First-principles data

Hf2Pt2S7Se (Cm)
functional: DFT (r2SCAN)
hole eff. mass (directional harmonic avg.): 0.719 m0

Cd5Hg3Te8 (Cm)
functional: PET-OMAD-S (machine-learned potential)
mean atomic volume: 34.4 A^3/atom

Sn2SSe, sheet, +0.8% uniaxial strain in its plane, at right angles to a shortest lattice vector
functional: DFT (PBEsol)
VBM depth below vacuum: 4.51 eV

MgS2Sn, nanosheet
functional: DFT (LDA)
remark: doubtful
VBM depth below vacuum: 6.15 eV

GeO8SiSn2 (Pmmn)
functional: DFT (r2SCAN)
mean atomic volume: 10.3 A^3/atom

ZrSSe (P3m1)
functional: PBE+D3(BJ)
mean atomic volume: 23.1 A^3/atom

BInP2 (P-4m2), +3% (001) biaxial strain, out-of-plane dimension fixed
functional: GW (G₀W₀@PBE)
theoretical E_g^dir: 0.891 eV

Cu5HgO6Sb (P-31c)
functional: SevenNet-0 (machine-learned potential)
lowest zone-center optical phonon frequency (negative if imaginary): 38.08 cm^-1

fluorite-type CoSi2 (Fm-3m)
functional: vdW-DF
mean atomic volume: 13.5 A^3/atom
experiment: volume 12.87 Å³/atom (diffraction)

Mo2W (P-3m1)
functional: DFT (PBE)
remark: without LO-TO splitting
highest optical phonon frequency at Γ: 233 cm^-1

Co3Ni2Pd5 (Cmmm)
functional: DFT (LDA)
total magnetic moment per atom: 0.87 Bohr magnetons per atom

CuNiRh (I4mm), under biaxial strain of +2% in the (001) plane
functional: DFT (PBE)
electronic density of states near the Fermi level (within about 0.2 eV): 1.256 states/eV per atom
average band velocity magnitude at E_F: 2.771 10⁵ m/s
spin polarisation of the electronic states near the Fermi level: -45.96 %
maximum local spin moment: 0.712 μB
E(ε) − E(0): 3.821 meV atom⁻¹

Bi2FeLuO6 (R-3), under 20 GPa pressure
functional: DFT (PBEsol)
mean atomic volume: 11.3 A^3/atom

MgO2Zn (R-3m), uniaxially strained by -2.25% along [0001]
functional: DFT (r2SCAN)
E(ε) − E(0): 4.578 meV atom⁻¹
σ (uniaxial, tension positive): -6.715 GPa

BiInGa2O6 (P-3m1)
functional: HSEsol
theoretical E_gap: 1.97 eV

Ba2HfTiO6 (Fm-3m)
functional: DFT (PBEsol)
remark: doubtful: the cells may differ in a second way, such as a distortion that only some of them made, so their differences needn't come from the stated change
ΔE relative to the Pmm2 configuration: -6.521 meV atom⁻¹

2H-copper aluminum oxide
functional: DFT (PBEsol)
remark: without LO-TO splitting
highest optical phonon frequency at Γ: 834 cm^-1
experiment: CuAlO2 (delafossite, R-3m): highest zone-centre phonon 767 cm⁻¹ (powder, Raman spectroscopy)

O5SnW (Pm)
functional: DFT (PBEsol)
mean atomic volume: 13.6 A^3/atom

tetragonal tungsten trioxide (P4/ncc)
functional: HSE06@PBE
theoretical E_gap: 2.39 eV
experiment: WO3 (P21/c): band gap 2.8 eV (n-type)

Al2BIn3N6 (Cm)
functional: SevenNet-0 (machine-learned potential)
lowest zone-center optical phonon frequency (negative if imaginary): -393.6 cm^-1

ZnO (zinc oxide) (P42/mnm), uniaxially strained by -2.25% along [100]
functional: PET-OMat-S (machine-learned potential)
E(ε) − E(0): 1.445 meV atom⁻¹
σ (uniaxial, tension positive): -1.514 GPa

Y2InGaO6 (P-6m2)
functional: DFT (PBE)
crystal density: 5.592 g/cc
average distance from each atom to its closest neighbor: 2.081 angstrom
a-axis lattice constant: 3.625 angstrom
unit-cell parameter c: 11.96 angstrom
average nearest-neighbor distance at the 6-coordinate Y site: 2.309 angstrom

Hg4Te5Zn (I-4m2)
functional: DFT (PBE)
formation energy per atom: -0.20 eV per atom

SnPtS4 (P2/m), -2.25% biaxial strain in the (001) plane, other dimensions held
functional: PBE+D3(BJ)
average distance from each atom to its closest neighbor: 2.418 angstrom
shortest Sn–X distance (X in the first shell): 2.543 angstrom
maximum first-shell bond length around tin: 2.558 angstrom